{"compound": "monoclinic Cs3PbSb3", "space_group": "Cm, monoclinic", "method": "DFT (r2SCAN)", "formation energy from the elements [eV/atom]": -0.51}
{"compound": "hexagonal WNi3", "space_group": "P63/mmc, hexagonal", "method": "DFT-PBEsol", "electronic DOS in a window of about ±0.2 eV centered on the Fermi energy [states/eV per atom]": 0.967}
{"compound": "triclinic Y3CuSe6", "space_group": "P-1, triclinic", "method": "DFT-PBEsol", "θD^el [K]": 226.9}
{"compound": "SrMg2Ti2O7", "space_group": "Cm", "system": "Cm order with 50% unlike pairs", "method": "SevenNet-0 (machine-learned potential)", "GH [GPa]": 61.54, "Young's modulus E in the Hill approximation [GPa]": 159.5, "frequency of the highest optical mode at Γ in the computed cell [1/cm]": 774.5, "energy relative to the Imm2 ordering [meV per atom]": 72.46, "VRH Poisson's ratio": 0.296, "polycrystalline longitudinal sound velocity [km s⁻¹]": 7.203}
{"compound": "cubic MnCo7", "space_group": "Fm-3m, cubic", "method": "OFR2", "net magnetization [μ_B/atom]": 1.79}
{"compound": "Ti8PdAuZn2", "space_group": "I4/mmm", "method": "PET-OMAD-S (machine-learned potential)", "min. optical phonon freq. at Γ (imag. as negative) [1/cm]": 41.93}
{"compound": "orthorhombic MgLa2O4", "space_group": "Cmce, orthorhombic", "method": "HSE06+BSE", "refractive index at 589 nm including excitonic effects": 2.073}
{"compound": "NiPd3Ge4", "space_group": "Pm", "method": "DFT (r2SCAN)", "average volume per atom [Å³/atom]": 15.5}
{"compound": "C49 ZrSi2", "system": "at p = 5 GPa", "method": "mTASK", "electronic DOS in a window of about ±0.2 eV centered on the Fermi energy [states/eV per atom]": 0.176}
{"compound": "rhombohedral HfNb3O8", "space_group": "R-3m, rhombohedral", "system": "under biaxial strain of -1% in the (0001) plane", "method": "MS-B86bl", "electronic DOS in a window of about ±0.4 eV centered on the Fermi energy [states/eV per atom]": 0.873}
{"compound": "triclinic C8H7BrO2Ru", "space_group": "P-1, triclinic", "method": "r2SCAN+rVV10", "average volume per atom [Å³/atom]": 11.6, "experiment": "volume 12.71 Å³/atom (298 K, diffraction)"}
{"compound": "tetragonal Ti3Cu4", "space_group": "I4/mmm, tetragonal", "system": "under biaxial strain of +1.2% in the (001) plane", "method": "PET-OMat-S (machine-learned potential)", "average volume per atom [Å³/atom]": 14.2, "experiment": "unstrained Ti3Cu4 (I4/mmm): volume 13.86 Å³/atom (diffraction)"}